Calculated properties

Rh3O4 (#227) | r2SCAN | largest single-site spin moment (m_max): 1.925 μB
YW2Fe10 (#71) | PBE | volume per atom: 13.3 A^3/atom
CoPt (#221) | EAM (force field) (remark: doubtful: the cell is unstable against strain in DFT) | Voigt–Reuss–Hill shear modulus: 40.97 GPa | Young's modulus E in the Hill approximation: 116.1 GPa | elastic constant C11: 245.7 GPa | elastic constant C12: 226.7 GPa | elastic constant C44: 95.88 GPa [experiment: CoPt (phase not stated): Young's modulus 196.13 GPa (tempered after quenching, partly ordered)]
ScTaNi2Ga2 (Pmc21), on the lattice of ScTaPt2Ga2 | r2SCAN | calculated band gap: 0.00 eV
HfNb2Mo3N6 (#187), ordered P-6m2 structure with 33% unlike-atom pairs | LAK | calculated band gap: 0.00 eV
W2SeO9 (#123), at p = 1.5 GPa | PBE | cell length a: 3.799 Å | c lattice constant: 11.29 Å | mass per unit volume: 6.017 g/cc | mean distance to the closest neighbouring atom: 1.884 Å | minimum first-shell distance around W: 1.895 Å | first-shell W bond distance (max.): 1.915 Å
Mg14CuCoO16 (P4/mmm), -1.5% biaxial strain in the (001) plane | PET-OMat-S (machine-learned potential) | energy relative to the unstrained structure: 3.881 meV/atom | avg. in-plane stress (+ = tension): -4.388 GPa
PbCdI4 (#156), +2.4% equibiaxial strain in (0001) | LDA | volume per atom: 37.4 A^3/atom
Ni3Cu3Sn2 (#38), +3.6% equibiaxial strain in (001) | PBEsol | first-shell Cu bond distance (max.): 3.044 Å | lattice strain perpendicular to the (001) planes: -3.372 %
RuIrSi4 (R-3m) | PBEsol | density of states N(E) averaged over approximately E_F ± 0.2 eV: 0.402 states/eV per atom
AlBAs2 (#160) | HSE06@PBE | calculated E_g (direct): 1.323 eV
K2AgTlF6 (Fm-3m) | HSE06@PBE | calculated E_g (direct): 1.835 eV
InAl2N3 (#9), +1.5% equibiaxial strain in (010) | PET-MAD-S 1.6 (machine-learned potential) | energy relative to the unstrained structure: 5.731 meV/atom | avg. in-plane stress (+ = tension): 5.105 GPa
Zn6GaAl3O12 (Cm), +1% uniaxial strain along [001] | PBE | cell length a: 28.00 Å | b: 3.146 Å | c lattice constant: 5.535 Å | mass per unit volume: 5.016 g/cc | mean distance to the closest neighbouring atom: 1.950 Å | minimum first-shell distance around Al: 1.787 Å
TaGe (#194) | PET-MAD-S 1.6 (machine-learned potential) (remark: without LO-TO splitting) | highest optical phonon frequency at Γ: 311 cm^-1
Hf3CN (#148) | PBE | volume per atom: 14.5 A^3/atom
GaS (#166) | LDA | calculated E_g (direct): 1.170 eV [experiment: GaS (3-layer polytype, R-3m): band gap 2.55 eV (film, room-temperature photoluminescence)]
YSc5N6 (#164), -1.2% equibiaxial strain in (0001) | PBEsol | cell length a: 3.171 Å | c lattice constant: 15.81 Å | mass per unit volume: 4.797 g/cc | mean distance to the closest neighbouring atom: 2.248 Å | minimum first-shell distance around N: 2.239 Å | first-shell N bond distance (max.): 2.341 Å
4H-SiC (P63mc), -1.5% biaxial strain in the (0001) plane | PBEsol+D3 | harmonic average of the effective mass of holes over crystal directions: 0.737 m0 | energy relative to the unstrained structure: 9.128 meV/atom | avg. in-plane stress (+ = tension): -9.617 GPa [experiment: unstrained SiC (4H, P63mc): hole mass 1 m_e (density-of-states)]
NiSi (#59), +2.4% axial strain along [010] at fixed cross-section | PBEsol | mean distance to the closest neighbouring atom: 2.332 Å | minimum first-shell distance around Si: 2.332 Å | first-shell Si bond distance (max.): 2.394 Å
Hf4C3N (#166), +1% equibiaxial strain in (0001) | PBE | cell length a: 3.305 Å | c lattice constant: 31.82 Å | mass per unit volume: 12.64 g/cc | mean distance to the closest neighbouring atom: 2.297 Å | minimum first-shell distance around C: 2.272 Å | first-shell C bond distance (max.): 2.365 Å
Ge2ScGaS5 (#156), at p = 2 GPa | rev-vdW-DF2 | volume change: -3.617 %
Cd3STe2 (#8), -2.4% equibiaxial strain in (001) | r2SCAN | first-shell S bond distance (max.): 2.600 Å | lattice strain perpendicular to the (001) planes: 2.338 %
AlGaF6 (R-3), +1.5% biaxial strain in the (0001) plane | PBE | energy relative to the unstrained structure: 0.138 meV/atom | avg. in-plane stress (+ = tension): 0.787 GPa